In2Al5As4Sb3 (R3m) by PBEsol -> minimum optical phonon frequency ω_min at the Γ point (imaginary modes negative) 25.55 1/cm
AlZrTa (Cmme) by PBEsol -> ρ_calc 8.914 g/cm3, mean NN distance 2.787 angstrom, cell length a 3.581 angstrom, lattice constant b 4.683 angstrom, unit-cell parameter c 13.29 angstrom, mean distance between the aluminum site and the 14 closest atoms 3.054 angstrom
Hf1 In1 Ti2 (P4/mmm) by HSE06 -> calculated band-gap energy 0.00 eV
Ag1 Cl6 Rb1 Sn1 (P312) by PBEsol (remark: doubtful) -> orientationally averaged effective hole mass (harmonic average) 4.350 m_0
wolframite-type ScTaO4 (P2/c), -1% uniaxial strain along [100] by HSE06 -> calculated band-gap energy 5.78 eV
Bi1 Cs1 F6 Rb2 (R3) by CAM-B3LYP (remark: without LO-TO splitting) -> top zone-centre optical mode 435 1/cm
ordered AlAs0.625Sb0.375 (R3m) by PET-OMAD-S (machine-learned potential) -> minimum optical phonon frequency ω_min at the Γ point (imaginary modes negative) 30.38 1/cm, average lattice thermal conductivity at room temperature 22.85 W/(m K), κL perpendicular to c at room temperature 27.29 W/(m K), c-axis component of the lattice thermal conductivity tensor at room temperature 13.96 W/(m K), lattice thermal conductivity (κxx + κyy + κzz)/3 at room temperature with one isotope per element 23.02 W/(m K)
Ag1 Si3 Sr1 (I4mm), +2.4% isotropic strain within the (110) plane by r²SCAN-L -> near-Fermi-level density of states (DOS, window half-width ≈ 0.2 eV) 0.240 states/eV per atom, energy relative to the unstrained structure 7.205 meV per atom, mean biaxial stress (tension positive) 2.550 GPa
Ge1 O6 Ti2 (P-31m) by r2SCAN -> effective mass of electrons 0.84 m_0
CrB-type NiB by RPA@r²SCAN -> E_form -0.16 eV/atom [observed: formation enthalpy = -46 kJ/mol (quoted from thermochemical reference data)]
Cd2CuInSe4 (Cm) by SG4 -> volume 26.1 Å³/atom
Ba1 Ga1 Pd1 Sr1 (R3m), at 6 GPa by r2SCAN -> near-Fermi-level density of states (DOS, window half-width ≈ 0.2 eV) 0.693 states/eV per atom, average electron speed at the Fermi level 3.507 10⁵ m/s